{"formula": "In5Au3Ni3Pd", "sg": "P3m1, trigonal", "xc": "vdW-DF2", "remark": "doubtful: it includes the strain energy of another functional's geometry", "energy of formation [eV/atom]": 0.14}
{"formula": "GeCu3O4", "sg": "Pc, monoclinic", "xc": "SevenNet-0 (machine-learned potential)", "energy of formation [eV/atom]": -0.83}
{"formula": "Bi2AlGa", "sg": "Pmm2, orthorhombic", "xc": "BEEF-vdW", "energy of formation [eV/atom]": 0.05}
{"formula": "LaZnGa", "sg": "Ima2", "xc": "rMS-RPBEl", "remark": "doubtful: it includes the strain energy of another functional's geometry", "energy of formation [eV/atom]": -0.57}
{"formula": "Mg4NaPAs2", "sg": "P4/mmm, tetragonal", "xc": "HSE06", "energy of formation [eV/atom]": -0.66}
{"formula": "BaIn6Si2", "sg": "P4/mmm", "xc": "PBEsol", "energy of formation [eV/atom]": -0.10}
{"formula": "EuSe2", "sg": "Immm, orthorhombic", "xc": "PBEsol", "energy of formation [eV/atom]": -1.37}
{"formula": "HgCd2MgSTe3", "sg": "Pm, monoclinic", "xc": "PBEsol", "energy of formation [eV/atom]": -0.45}
{"formula": "In2CuS4", "sg": "I-4, tetragonal", "xc": "optB86b-vdW", "remark": "doubtful: it includes the strain energy of another functional's geometry", "energy of formation [eV/atom]": -0.50}
{"formula": "PdB2SiO6", "sg": "R-3, rhombohedral", "xc": "r2SCAN", "remark": "doubtful: a missing or small moment may come from starting with too little spin, or none", "energy of formation [eV/atom]": -2.09}
{"formula": "NbBi2SrO6", "sg": "R3, rhombohedral", "xc": "PBEsol", "energy of formation [eV/atom]": -2.04}
{"formula": "Ni2CoMgB", "sg": "P4/mmm, tetragonal", "xc": "RPA@r2SCAN", "energy of formation [eV/atom]": -0.16}
{"formula": "PtCoAs", "sg": "P4/nmm, tetragonal", "xc": "LDA", "remark": "doubtful: it includes the strain energy of another functional's geometry", "energy of formation [eV/atom]": -0.25}
{"formula": "Zn3HgSe2Te2", "sg": "R3m, rhombohedral", "xc": "PBEsol", "energy of formation [eV/atom]": -0.39}
{"formula": "Sc2Ge3", "sg": "Immm, orthorhombic", "xc": "PET-MAD-S 1.6 (machine-learned potential)", "energy of formation [eV/atom]": -0.69}
{"formula": "HfTa3Mo4", "sg": "P4/mmm", "xc": "TPSS", "remark": "doubtful: it includes the strain energy of another functional's geometry", "energy of formation [eV/atom]": -0.13}
{"formula": "ScZrP2", "sg": "R-3m", "xc": "LDA", "energy of formation [eV/atom]": -1.57}
{"formula": "Co8Cr", "sg": "I4/mmm, tetragonal", "xc": "LDA", "remark": "doubtful: it includes the strain energy of another functional's geometry", "energy of formation [eV/atom]": 0.03}
{"formula": "AlCuV", "sg": "P4/nmm, tetragonal", "xc": "HSE06", "remark": "doubtful: it includes the strain energy of another functional's geometry", "energy of formation [eV/atom]": -0.25}
{"formula": "Sc6Sn2S", "sg": "P-3m1", "xc": "r2SCAN", "energy of formation [eV/atom]": -0.83}
{"formula": "RuHfSi", "sg": "P-62m, hexagonal", "xc": "PET-MAD-S 1.6 (machine-learned potential)", "energy of formation [eV/atom]": -0.99}
{"formula": "VWNb2Se8", "sg": "Cmmm, orthorhombic", "xc": "r2SCAN", "energy of formation [eV/atom]": -0.62}
{"formula": "VHfO4", "sg": "I41md, tetragonal", "xc": "r2SCAN", "energy of formation [eV/atom]": -3.21}
{"formula": "AsS", "sg": "C2/c", "xc": "MACE-MPA-0 (machine-learned potential)", "remark": "doubtful: it includes the strain energy of another functional's geometry", "energy of formation [eV/atom]": -0.12, "measured": "formation enthalpy -33.6 kJ/mol, or -0.174 eV per atom (at 298 K, by fluorine bomb calorimetry)"}